Simulation summary

## Pt2Zn (space group P63/mmc)
r²SCAN results
cell volume per atom: 14.8 Å3/atom

## Ge5STe4 (space group C2/m)
PET-MAD-S 1.6 (machine-learned potential) results
cell volume per atom: 25.3 Å3/atom

## Mn4Fe2GeSi (space group P-4m2)
MACE-MPA-0 (machine-learned potential) results
cell volume per atom: 11.3 Å3/atom

## MnGaAl3 (space group Imma), spins ferromagnetic
r²SCAN results
remark: doubtful
cell volume per atom: 15.7 Å3/atom

## Y2Ag2Ga3 (space group C2/m)
HSE06 results
cell volume per atom: 20.4 Å3/atom

## C6H3Cl3 (space group C2/c), at 1 GPa
rVV10 results
cell volume per atom: 13.2 Å3/atom

## IrRu7 (space group Fm-3m)
PBEsol results
cell volume per atom: 13.4 Å3/atom

## Ag2Cr2SnS6 (space group C2/c)
r²SCAN results
cell volume per atom: 22.2 Å3/atom

## Ru4NiCu3Al8 (space group Amm2), +0.5% biaxial strain in the (010) plane
r²SCAN results
cell volume per atom: 13.1 Å3/atom

## Ir3Si (space group I4/mcm)
PBEsol results
cell volume per atom: 13.6 Å3/atom

## Ta2IrAl5 (space group C2/m)
PET-OMat-S (machine-learned potential) results
cell volume per atom: 16.1 Å3/atom

## PbTaNbV2O11 (space group R3m)
r²SCAN results
cell volume per atom: 15.2 Å3/atom

## Ni2Cu4Al9 (space group P-3m1), at 10 GPa
MS-PBEl results
cell volume per atom: 13.3 Å3/atom

## Co5NiCu4 (space group P3m1)
r²SCAN results
cell volume per atom: 11.1 Å3/atom

## Zr3TiNb2Ge4 (space group Amm2)
r²SCAN+rVV10 results
cell volume per atom: 17.8 Å3/atom

## TaPt2Ni (space group I4/mmm)
r²SCAN-L results
cell volume per atom: 14.7 Å3/atom

## Al3S4 (space group Fd-3m)
LDA results
cell volume per atom: 17.5 Å3/atom

## SnAg3Au3In5 (space group P3m1)
N12 results
cell volume per atom: 22.6 Å3/atom

## C5FeO5 (space group C2/c), -2% biaxial strain in the (001) plane
rVV10 results
cell volume per atom: 14.8 Å3/atom
expt.: unstrained C5FeO5 (C2/c): volume = 16.01 Å³/atom (diffraction)

## TcPdO4 (space group P21/c)
MACE-MPA-0 (machine-learned potential) results
cell volume per atom: 11.5 Å3/atom

## Cu2SiS3 (space group Cm)
PET-MAD-S 1.6 (machine-learned potential) results
cell volume per atom: 17.6 Å3/atom

## Sn2Ge5Se7 (space group R-3m), +3% biaxial strain in the (0001) plane
PBEsol results
cell volume per atom: 23.5 Å3/atom

## CaLaGaSi (space group Amm2)
HSE06 results
cell volume per atom: 26.1 Å3/atom

## NaLuSe2 (space group R-3m)
r²SCAN results
cell volume per atom: 24.5 Å3/atom